First-principles data

Compound	Space group	Case	experimental value	Method	Remark	Result
CdGeAsSb	Cc, No. 9	-1% biaxial strain in the (100) plane	-	PET-OMat-S (machine-learned potential)	-	strain energy Es 1.580 meV/atom; average in-plane stress (tensile positive) -0.904 GPa
Cu2ZnGeTe4	I-4, No. 82	-1.5% biaxial strain in the (001) plane	-	DFT (LDA)	-	frequency of the lowest Γ-point optical mode (negative values denote imaginary frequencies) 54.46 cm-1
sulphuric acid	C2/c, No. 15	-	-	HSE06+D3(BJ)	without LO-TO splitting	highest-frequency Γ mode without LO–TO splitting 3197 cm-1
Na2Pd3O4	Immm, No. 71	-1% uniaxial strain along [001]	-	BLYP	-	average volume per atom 13 Å^3/atom
In3Al2As4Sb	Imm2, No. 44	-	-	r2SCAN+D3(BJ)	-	ΔHf -0.4 eV/atom
ZnAl3	C2/m, No. 12	-	-	DFT (LDA)	-	density of states within about 0.2 eV of the Fermi energy 0.361 states/eV per atom; average vF 12.38 10⁵ m/s
ZrNiGe half-Heusler	-	-1.5% biaxial strain in the (001) plane	-	DFT (LDA)	-	calculated minimum direct band gap 0.866 eV
germanium disulphide	I-42d, No. 122	+2.4% uniaxial strain along [110]	-	MACE-MPA-0 (machine-learned potential)	-	frequency of the lowest Γ-point optical mode (negative values denote imaginary frequencies) 83.12 cm-1
Rb2HgBr3Cl	Cm, No. 8	-	-	MACE-MPA-0 (machine-learned potential)	-	average volume per atom 38 Å^3/atom
BCl3	P63/m	at 2 GPa	BCl3 (P63/m) at ambient pressure: volume = 26.21 Å³/atom (diffraction)	HSE06+D3	-	average volume per atom 23 Å^3/atom
CaCdBi2S4Br2	C2/m, No. 12	-	-	DFT-r2SCAN	-	ΔHf -1.1 eV/atom
RuPt	P-6m2, No. 187	-	-	DFT-HSE06	-	density of states within about 0.2 eV of the Fermi energy 1.070 states/eV per atom; average vF 4.285 10⁵ m/s
K2CdSiTe4	I-42m, No. 121	-	-	RPA@r2SCAN	-	ΔHf -0.7 eV/atom
Ta2PdRu5Si4	I4/mmm, No. 139	-	-	DFT-PBEsol	-	S-wave velocity of the polycrystalline material 2.903 km s⁻¹; Debye characteristic temperature from elastic data 406.9 K
Sb4AlNAs4	I-4, No. 82	+1% uniaxial strain along [110], other dimensions held	-	DFT-HSE06	doubtful	calculated energy gap 0.3 eV
V4Fe5CoAl2	I4/mmm, No. 139	-	-	AM05	doubtful: it includes the strain energy of another functional's geometry	E_mix (ref. V2Fe3Al and V2Co3Al, both P4/mmm) 1.846 meV/atom
wurtzite carborundum	-	+0.8% biaxial strain in the (11-20) plane	unstrained SiC (P63mc): volume = 10.34 Å³/atom (diffraction)	WC	-	average volume per atom 11 Å^3/atom
BaCu3	R-3m, No. 166	on the lattice of BaPt3	-	vdW-DF-cx	-	density of states within about 0.2 eV of the Fermi energy 0.459 states/eV per atom
HfZr2Co3Zn3In3	Imm2, No. 44	-	-	DFT-r2SCAN	-	largest Hf–ligand distance in the first coordination shell 2.736 Å
HfNb3Sn2	Amm2, No. 38	-	-	DFT-r2SCAN	-	ΔHf -0.2 eV/atom
monoclinic HfO2	P21/c	+1.5% shear strain between [100] and [010]	HfO2 (monoclinic, P21/c): refractive index = 2.03 (film, at 550 nm, spectroscopic ellipsometry)	HSE06+BSE	-	n at 589 nm including e–h interaction 2.219
CaNiIn2	Cmcm, No. 63	-	-	PBEsol+DMFT	-	max. long-lived d moment (PM state) 0.040 μB; maximum short-time (τ = 0) d-shell moment 0.930 μB; QP mass enhancement 1.105
CsLiMgS2	C2/m	-	-	DFT-r2SCAN	without LO-TO splitting	highest-frequency Γ mode without LO–TO splitting 419 cm-1
Cu2InAlS3Se	P1	-	-	DFT-r2SCAN	-	average electron effective mass 0.17 m0
Rb2P5N	Fmmm	-	-	PET-OMat-S+D3(BJ) (machine-learned potential)	-	average volume per atom 31 Å^3/atom
RbCsBr2	R-3m, No. 166	-	-	PET-OMat-S (machine-learned potential)	-	ΔHf -1.9 eV/atom
TiRuNiZn	Pmmm, No. 47	-	-	DFT-r2SCAN	-	intrinsic resistivity at 300 K 14 micro-ohm cm
VAuAl	P63/mmc, No. 194	-	-	DFT-HSE06	not the ground state	frequency of the lowest Γ-point optical mode (negative values denote imaginary frequencies) 76.58 cm-1
InAl3AsSb3	P3m1, No. 156	-	-	DFT (LDA)	-	calculated energy gap 0.0 eV
PtSBr2	P21/m	-2% biaxial strain in the (100) plane	-	r2SCAN+rVV10	-	average volume per atom 24 Å^3/atom
La2AsSe	R-3m, No. 166	-	-	PET-OMAD-S (machine-learned potential)	-	elastic stiffness c44 45.40 GPa; νH 0.384; polycrystalline longitudinal sound velocity 3.941 km s⁻¹; S-wave velocity of the polycrystalline material 1.708 km s⁻¹; Debye characteristic temperature from elastic data 188.6 K
GaIn2AlN4	Cmmm, No. 65	on the lattice of ScIn2AlN4	-	DFT-r2SCAN	-	mean NN distance 2.099 Å; mean distance between the gallium site and the 6 closest atoms 2.284 Å